First-principles data

Task: estimate the PET-OMat-S (machine-learned potential) result for ordered Si0.5Ge0.25Sn0.25 (P3m1) (biaxially strained by -1% in the (10-10) plane).
Answer: energy difference ΔE with respect to the unstrained lattice 2.162 meV/atom and average in-plane normal stress (+ tensile, − compressive) -1.372 GPa

Q: What does DFT (r2SCAN) give for Al1 H3 Na3 Sb3 Sc2 (R3)?
A: The formation energy is -0.45 eV/atom.

Q: What does HSE03 give for Dy2 O2 Se1 (P-3m1)?
A: The largest local magnetic moment (spin contribution) is 4.911 Bohr magnetons.
In experiments on it, the ordered moment is 9 μB (for Dy, 1.5 K).

Q: What does r2SCAN-L give for O1 Ti6 (P-31m) ([0001] axis strained uniaxially by +2.4%)?
A: The atomic volume is 15.4 Å3/atom.
When unstrained O1 Ti6 (P-31m) is measured, the volume is 15.43 Å³/atom (diffraction).

Task: estimate the PET-MAD-S 1.6 (machine-learned potential) result for Y2GeSi2 (Immm).
Answer: atomic volume 21.0 Å3/atom

Task: estimate the HSE12 result for Co6 Fe2 La3 Ru1 (C2/m).
Answer: density of states within about 0.4 eV of the Fermi energy 0.472 states/eV per atom, electron spin polarization in an energy window around E_F -19.78 %, largest local magnetic moment (spin contribution) 3.176 Bohr magnetons and ΔH_mix relative to LaRuCo2 (R-3m) and LaFeCo2 (R-3m) -0.139 meV/atom

Q: What does DFT (r2SCAN) give for ordered Hf0.5Ti0.5GeO4 (I-4)?
A: The formation energy is -2.63 eV/atom.

Q: What does hybrid DFT (HSE06) give for ordered In0.4Al0.6As0.6P0.4 (R3m) (remark: without LO-TO splitting)?
A: The maximum zone-center phonon frequency (no LO-TO splitting) is 453 cm^-1.

Task: estimate the rev-vdW-DF2 result for alpha-oxygen (O) (remark: without LO-TO splitting).
Answer: maximum zone-center phonon frequency (no LO-TO splitting) 1551 cm^-1

Q: What does DFT (r2SCAN) give for Lu1 O4 Sb1 (I41/a) (constrained to the LaSbO4 lattice) (remark: without LO-TO splitting)?
A: The maximum zone-center phonon frequency (no LO-TO splitting) is 640 cm^-1.

Q: What does r2SCAN+SOC give for Pd6 Sb1 Y1 (P4/mmm)?
A: The formation energy is -0.61 eV/atom.

Task: estimate the MS2 result for B2 AlCo (Pm-3m) (remark: doubtful).
Answer: density of states within about 0.4 eV of the Fermi energy 0.453 states/eV per atom